DFT results

Ta₂Nb₂C₃ [R3m] | PBEsol | atomic volume 12.2 A^3/atom
ordered Ga₀.₇₅Al₀.₂₅N [R3m] | SG4 | atomic volume 11.1 A^3/atom
KNaSiF₆ [P312] | r2SCAN+SOC | formation enthalpy -3.36 eV/atom
LiInS₂ [R3̄m] | PBEsol | conduction-band effective mass 0.46 m_e
ZrZn [P4/mmm] | HSE06 | density of states within about 0.2 eV of the Fermi energy 0.179 states/eV per atom
Ge3Si5 [P-4m2], +3.6% biaxial strain in the (110) plane | rev-vdW-DF2 | ΔE vs. the undeformed cell 23.82 meV atom⁻¹ | average in-plane stress (tensile positive) 4.703 GPa
ordered Mg₀.₇₅Zn₀.₂₅S [P4̄3m] | PBEsol | average ε_∞ 4.551 | n_avg (long-wavelength limit, mean over directions) 2.133 | signed birefringence (n_ε − n_ω) 0.000
ZnCd₂S₃ [Cmc2₁] | SG4 | average ε_∞ 6.126 | n_avg (long-wavelength limit, mean over directions) 2.475
SnGe4Si [Imm2] | HSE12s | theoretical band gap 0.60 eV
ordered Sr₀.₂Ca₀.₈O [C2/m], biaxial ε_∥ = +1.6%, (001) plane | r2SCAN+D4 | average ε_∞ 3.518 | n_avg (long-wavelength limit, mean over directions) 1.876
Hf2Mn3Ga [R-3m], +0.5% biaxial strain in the (0001) plane | mBEEF | atomic volume 14.1 A^3/atom
Ru, uniaxial strain ∥ [11̄00]: -1% | PBEsol | density of states within about 0.2 eV of the Fermi energy 0.780 states/eV per atom | average Fermi velocity 6.683 10⁵ m/s | ΔE vs. the undeformed cell 2.178 meV atom⁻¹ | applied uniaxial stress (σ > 0 for tension) -5.603 GPa
BaSc₂Y [P4/mmm] | r²SCAN | theoretical density 3.806 g/cm³ | avg. NN distance r_NN 3.442 Å | lattice parameter along the a axis 4.027 Å | c 8.507 Å | ⟨d⟩ from the Sc site to its 13 NNs 3.697 Å
ordered Ti₀.₅Zr₀.₅Zn [Fm3̄m], in the HfZrZn₂ lattice | r²SCAN | theoretical band gap 0.00 eV
LaGe [Pnma] | SevenNet-l3i5 (machine-learned potential) | formation enthalpy -0.86 eV/atom
Ba₂AgAuO₄ [C2/m] | LDA (remark: doubtful: the cell and its end members may not have kept one structure) | formation energy referenced to the C2/m phases of BaAuO₂ and BaAgO₂ 54.14 meV atom⁻¹
Ga₂S₃ [Imm2] | PBEsol | lowest ω_opt(Γ) (< 0 if imaginary) 77.14 cm^-1
VWCo₂Sb₂ [P4̄m2] | HSE06 | total magnetic moment per atom 0.50 μ_B/atom
In₄Co₄BiSb₃ [P4̄3m], uniaxial strain ∥ [110]: +1% | rVV10 | density of states within about 0.4 eV of the Fermi energy 0.767 states/eV per atom
YRuO₃ [Pnma], biaxial ε_∥ = +0.8%, (010) plane | MACE-MPA-0 (machine-learned potential) (remark: without LO-TO splitting) | highest-frequency Γ mode without LO–TO splitting 517 cm^-1
NiAs-type ScTe, uniaxial strain ∥ [11̄00]: +1% | LAK | density of states within about 0.2 eV of the Fermi energy 0.769 states/eV per atom
ordered Mg₀.₂₅Cd₀.₇₅S₀.₅Te₀.₅ [Fmm2] | PBEsol | hole conductivity effective mass (directional harmonic mean) 0.254 m_e | G_Hill 14.80 GPa | VRH-averaged elastic modulus E 40.26 GPa | maximum zone-centre vibrational frequency of the computational cell 317.4 cm^-1 | Poisson's ratio from the Hill-averaged bulk and shear moduli 0.360 | longitudinal sound velocity v_l (polycrystalline) 3.708 km/s
CaCd₃F₈ [Pm3̄m] | WC | formation energy referenced to the Fm3̄m phases of CaF₂ and CdF₂ 1.500 meV atom⁻¹
CsRbIn2O2 [Cm] | HSE06 | theoretical minimum vertical band gap 1.930 eV | hole conductivity effective mass (directional harmonic mean) 0.991 m_e | G_Hill 12.64 GPa | VRH-averaged elastic modulus E 31.51 GPa | Poisson's ratio from the Hill-averaged bulk and shear moduli 0.246 | longitudinal sound velocity v_l (polycrystalline) 2.764 km/s
Ba₂CdTeO₆ [R3̄], biaxial ε_∥ = +2.4%, (0001) plane | HSE06 | theoretical band gap 2.72 eV [lab value: unstrained Ba2CdTeO6 (I4/m): band gap 3.3 eV (powder, diffuse reflectance)]
AlB₂N₃ [Cm], at 7.5 GPa | rev-vdW-DF2 | lowest ω_opt(Γ) (< 0 if imaginary) 147.8 cm^-1 | direction-averaged lattice contribution to the thermal conductivity at room temperature 160.8 W/(m K) | average lattice thermal conductivity of the isotopically pure crystal at room temperature 168.0 W/(m K)
Li₄CuNBr₂ [Immm] | MACE-MPA-0+D3(BJ) (machine-learned potential) | bulk modulus K 36 GPa
ordered Ba₀.₅Sr₀.₅AlGaO₄ [P3̄] | GW (G0W0 from r2SCAN) | theoretical band gap 6.09 eV
MoCdInF₆ [P312] | PET-OMat-S (machine-learned potential) | lowest ω_opt(Γ) (< 0 if imaginary) 58.22 cm^-1
LaRu [P6₃/mmc] | r²SCAN | theoretical density 7.811 g/cm³ | avg. NN distance r_NN 2.758 Å | lattice parameter along the a axis 4.933 Å | c 4.841 Å | ⟨d⟩ from the Ru site to its 8 NNs 2.926 Å
AgNiP [P4/nmm], in the MgNiP lattice | SCAN | theoretical band gap 0.00 eV
Na₂AuCoO₄ [Cm], biaxially strained by +1.5% in the (100) plane, cell otherwise fixed | CHGNet 0.3.0+D3(BJ) (machine-learned potential) (remark: doubtful: it relaxed to a cell whose proportions differ from the given one's by over 8%) | maximum zone-centre vibrational frequency of the computational cell 524.7 cm^-1 | ΔE vs. the undeformed cell 1.688 meV atom⁻¹ | average in-plane stress (tensile positive) 1.292 GPa